Simulation summary

formula, symmetry, theory, remark, volume [Å³/atom], experiment
In₄Al₃GaP₆As₂, No. 6, GFN1-xTB (tight binding), -, 24, -
Si₆Ge₂CSn₃, No. 8, SevenNet-0 (machine-learned potential), doubtful: it relaxed to a cell whose proportions differ from the given one's by over 8%, 22, -
Hf2Ta3CN4, Cm, PET-OMat-S (machine-learned potential), -, 11, -
ScAlN₂, No. 8, PET-OMAD-S (machine-learned potential), doubtful: it relaxed to a cell whose proportions differ from the given one's by over 8%, 12, -
α-Th, -, r2SCAN, -, 32, volume = 32.86 Å³/atom (diffraction)
IrAl, No. 166, MACE-MPA-0 (machine-learned potential), -, 14, -
HfZr₂TaO₈, No. 121, PBEsol, -, 11, -
B₂PSb, No. 115, MACE-MPA-0 (machine-learned potential), -, 15, -
Li₄Zn₂SiGeO₈, No. 6, SevenNet-0 (machine-learned potential), -, 11, -
MnFe₂Co, No. 65, PBEsol, -, 11, -
Ga₆PN₅, No. 8, PBEsol, -, 13, -
BiSbSeTe₂, No. 10, rev-vdW-DF2, -, 33, -
KAu₄SnGe, No. 46, PBE, -, 24, -
TiSi, No. 65, LDA, -, 14, -
rhombohedral Sb, No. 166, PET-MAD-S 1.6 (machine-learned potential), -, 32, "volume = 29.99 Å³/atom (78 K, diffraction)"
H₂CdO₂, No. 164, PBE+D3(BJ), -, 10, H2CdO2 (Cm): volume = 9.85 Å³/atom (diffraction)